Comparing methods with experiment: net moment

GdScGe (I4/mmm): calculated: PBEsol+SOC 2.59 μB/atom; v2-sregTM 2.635 μB/atom; DFT (r2SCAN) 2.683 μB/atom; DFT-PBE 2.62 μB/atom; hybrid DFT (HSE06) 2.649 μB/atom; rMS-RPBEl 2.66 μB/atom; DFT-PBEsol 2.61 μB/atom; HSE12s 2.647 μB/atom | experiment: 2.37 μB/atom (from the magnetisation at 70 kOe); 2.467 μB (saturation moment per atom, magnetization at 70 kOe); 2.333 μB (saturation moment per atom, approximate)
α-MnAs (P63/mmc): calculated: DFT-PBEsol 1.393 μB/atom; r2SCAN+D4 1.81 μB/atom; PBE0 2 μB/atom; DFT-PBE 1.43 μB/atom; hybrid DFT (HSE06) 2.005 μB/atom; PW91 1.386 μB/atom; OFR2 1.53 μB/atom; DFT (r2SCAN) 1.83 μB/atom | experiment: 1.7 μB (saturation moment per atom, hexagonal NiAs-type, single crystal, 0 K, magnetization)
Lu6Mn23 (Fm-3m): calculated: DFT (r2SCAN) 1.193 μB/atom | experiment: 0.317 μB (saturation moment per atom, spontaneous magnetization)
Fe3GaTe2 (P63/mmc): calculated: DFT (r2SCAN) 1.223 μB/atom; DFT-PBE 0.982 μB/atom | experiment: 0.8403 μB (saturation moment per atom, single crystal, 3 K, vibrating sample magnetometry); 0.8039 μB (saturation moment per atom, hexagonal layered, 2 K, SQUID magnetometry)
Fe2GaO4 (Fd-3m): calculated: DFT-PBEsol 1.286 μB/atom; DFT (r2SCAN) 1.286 μB/atom; DFT-PBE 1.286 μB/atom; rSCAN 1.286 μB/atom; PBE+U 1.286 μB/atom | experiment: 0.679 μB (saturation moment per atom, spinel, quenched)
GaV4S8 (F-43m): calculated: DFT (r2SCAN) 0.385 μB/atom; r2SCAN+rVV10 0.385 μB/atom; hybrid DFT (HSE06) 0.385 μB/atom; SCAN 0.385 μB/atom; DFT-PBEsol 0.33 μB/atom; DFT (LDA) 0 μB/atom; revPBE 0.385 μB/atom; BEEF-vdW 0.385 μB/atom | experiment: 0.062 μB (saturation moment per atom)
monoclinic Fe3Se4 (C2/m): calculated: DFT-PBE 0.647 μB/atom; r2SCAN+rVV10 0 μB/atom | experiment: 0.1286 μB (saturation moment per atom, powder, experimental value quoted from Lambert-Andron 1969); 0.1671 μB (saturation moment per atom, powder, experimental value quoted from Tewari 2020); 0.0986 μB (saturation moment per atom, ordered NiAs type)
PrB4 (P4/mbm): calculated: hybrid DFT (HSE06) 0.407 μB/atom; rMS-RPBEl 0.405 μB/atom; r2SCAN+SOC 0.412 μB/atom; DFT-PBEsol 0.376 μB/atom | experiment: 0.42 μB (saturation moment per atom, magnetization)
Y2Co7B3 (P6/mmm): calculated: DFT (r2SCAN) 0.472 μB/atom; DFT-PBE 0.316 μB/atom | experiment: 0.1767 μB (saturation moment per atom, polycrystal, 4.2 K, magnetisation to 9 T)
YbNiSn (Pnma): calculated: DFT (r2SCAN) 0 μB/atom; r2SCAN+rVV10 0 μB/atom | experiment: 0.283 μB (saturation moment per atom, TiNiSi type, ordered moment); 0.13 μB (saturation moment per atom, canted ferromagnetic moment)
CoFe (Pm-3m): calculated: TM 2.277 μB/atom; PBE+D2 2.252 μB/atom; DFT-PBEsol 2.212 μB/atom; DFT (r2SCAN) 2.41 μB/atom; RPBE 2.274 μB/atom; DFT-PBE 2.221 μB/atom; DFT (LDA) 2.151 μB/atom; hybrid DFT (HSE06) 2.482 μB/atom | experiment: 2.5 μB (saturation moment per atom, 0 K); 2.4 μB (saturation moment per atom, nearly complete atomic order)
CeCuSi (P63/mmc): calculated: PBEsol+U 0.285 μB/atom; hybrid DFT (HSE06) 0.342 μB/atom; DFT-PBE 0.32 μB/atom; TASK 0.338 μB/atom; DFT (LDA) 0.251 μB/atom; DFT-PBEsol 0.297 μB/atom; optB88-vdW 0.321 μB/atom; DFT (r2SCAN) 0.331 μB/atom | experiment: 0.4 μB (saturation moment per atom, powder, 4.2 K, magnetization to 35 T extrapolated to zero field)
Fe2NiGa inverse Heusler alloy: calculated: DFT-PBEsol 1.19 μB/atom; hybrid DFT (HSE06) 1.463 μB/atom; DFT (LDA) 1.093 μB/atom; DFT (r2SCAN) 1.327 μB/atom; DFT-PBE 1.222 μB/atom; optB88-vdW 1.192 μB/atom; N12 1.166 μB/atom; r2SCAN-L 1.246 μB/atom | experiment: 1.222 μB (saturation moment per atom, inverse Heusler, Hg2CuTi type, SQUID magnetometry)
α-NaFeO2: calculated: r2SCAN+U 0 μB/atom; r2SCAN+U+rVV10 0 μB/atom; DFT (r2SCAN) 0 μB/atom; PBE0 1.25 μB/atom; r2SCANh 1.25 μB/atom; DFT-PBE 0 μB/atom | experiment: 1.25 μB (saturation moment per atom, in a saturating field, pulsed-field magnetization to 25 T)
Mn2Sn (P63/mmc): calculated: DFT (r2SCAN) 0 μB/atom | experiment: 0.9 μB (saturation moment per atom)
GdMnSi (P4/nmm): calculated: r2SCAN+SOC 3.211 μB/atom; TM 3.108 μB/atom; DFT (r2SCAN) 2.62 μB/atom; DFT-PBE 1.777 μB/atom; PBEsol+SOC 3.054 μB/atom; DFT-PBEsol 3.072 μB/atom; BEEF-vdW 3.104 μB/atom | experiment: 1.7 μB (saturation moment per atom, PbFCl type, 77 K, magnetisation)